At the r²SCAN level, NaCa2Si3O8(OH) in P-1 shows a net moment of 0.00 μB per atom.
According to r²SCAN, Ce<sub>3</sub>GaC in Pm-3m, #221 has an energy of formation of -0.41 eV per atom.
At the r²SCAN level, Heusler LiAg<sub>2</sub>In shows a volume of 17.7 Å³ per atom. When it is measured, the volume is 17.72 Å³/atom (diffraction).
According to r²SCAN, the (0001) surface of Mg6Sn2Ge in P-3m1 (remark: on (0001), O next to Mg, H to Mg and Sn) has a barrier to splitting adsorbed H2O in r2SCAN of 0.98 eV, a barrier to splitting gaseous H2O in r2SCAN of 0.16 eV, an energy of H2O's fragments side by side in r2SCAN of 0.07 eV and a transition-state energy for splitting H2O in r2SCAN of 0.164 eV.
According to r2SCAN+rVV10, BeSiO3 in P21 has a volume of 10.4 Å³ per atom.
According to r2SCAN+rVV10, La2ZrN in Immm has a net moment of 0.00 μB per atom.
At the r²SCAN level, SrGaP in Pnma, #62 shows an energy of formation of -0.71 eV per atom.
According to r2SCANh, Hf7Ti(CN2)4N8 in P3m1 has a net moment of 0.00 μB per atom.
According to r2SCAN+rVV10, mixed-valence perovskite CsAuI<sub>3</sub> has a volume of 40.5 Å³ per atom. Experiment gives CsAuI3 (I4/mmm) a volume of 41.49 Å³/atom (297 K, diffraction).
At the r2SCAN+rVV10 level, the Ba<sub>4</sub>Zr<sub>3</sub>O<sub>10</sub>(001) surface in I4/mmm, #139 shows a semilocal electron affinity of 0.43 eV and a semilocal ionisation energy of 4.16 eV.
At the r2SCAN+rVV10 level, BaLaSn in I4/mmm, #139 shows a density of 5.52 g/cm³, an energy above competing phases of 41 meV/atom, a cohesive energy of 4.04 eV/atom and a states at Fermi level of 0.52 per eV per atom.
According to PBEsol, Heusler Au<sub>2</sub>ZrIn in Fm-3m, #225 has a shear modulus of 29 GPa and a Young's modulus of 82 GPa.